Simulation summary

1. RuNi₃Ge₂Si₂ (space group Pm, #6): PET-OMat-S (machine-learned potential) shear modulus (Hill average) 73.12 GPa, Young's modulus (Hill average) 190.6 GPa
2. Ge₂Si₃O₁₀ (space group C2, #5): rigid-ion Morse (force field) shear modulus (Hill average) 25.83 GPa, Young's modulus (Hill average) 68.30 GPa
3. strontium zirconium titanium oxide (Sr₂ZrTiO₆) (space group P4/mcc, #124): rigid-ion Morse (force field) shear modulus (Hill average) 94.85 GPa, Young's modulus (Hill average) 238.1 GPa, highest zone-centre vibration of the computed cell 955.4 cm⁻¹, energy relative to the I4/m order 9.116 meV/atom, Poisson's ratio (Hill average) 0.255, longitudinal speed of sound in a polycrystal 7.462 km/s
4. ZrNbCSi (space group R3m, #160): SevenNet-l3i5 (machine-learned potential) shear modulus (Hill average) 81.84 GPa, Young's modulus (Hill average) 211.4 GPa, elastic constant C11 285.3 GPa, elastic constant C12 102.7 GPa, elastic constant C13 121.7 GPa, elastic constant C33 261.6 GPa
5. 2H-tin disulfide: MACE-MPA-0+D3(BJ) (machine-learned potential) shear modulus (Hill average) 25.99 GPa, Young's modulus (Hill average) 64.70 GPa, elastic constant C11 141.6 GPa, elastic constant C12 47.93 GPa, elastic constant C13 12.91 GPa, elastic constant C33 38.41 GPa; vs observed: C33 = 39 GPa (2H (also labelled 1T), trigonal berndtite, single crystal, 295 K, rho*v_L^2 from time-domain Brillouin scattering velocity)
6. iridium cobalt silicide (IrCo₃Si₄) (space group R3, #146): SevenNet-l3i5 (machine-learned potential) shear modulus (Hill average) 67.09 GPa, Young's modulus (Hill average) 182.8 GPa, elastic constant C11 318.7 GPa, elastic constant C12 171.0 GPa, elastic constant C13 171.0 GPa, elastic constant C33 326.4 GPa
7. Zr₃Ag₃In₂ intermetallic (space group Pmm2, #25): PET-OMat-S (machine-learned potential) (remark: doubtful: it relaxed to a cell whose proportions differ from the given one's by over 8%) shear modulus (Hill average) 20.19 GPa, Young's modulus (Hill average) 55.89 GPa
8. rock-salt gallium nitride (space group Fm3̄m, #225): LDA shear modulus (Hill average) 163.4 GPa, Young's modulus (Hill average) 400.8 GPa, energy relative to the wurtzite structure 452.9 meV/atom, Poisson's ratio (Hill average) 0.226, longitudinal speed of sound in a polycrystal 7.854 km/s; vs observed: GaN (P63mc): shear modulus = 118 GPa, Young's modulus = 295 GPa (nanoindentation), Poisson's ratio = 0.23 (biaxial strain, survey of literature data, x-ray lattice strain); GaN (wurtzite, P63mc): longitudinal speed of sound = 8 km/s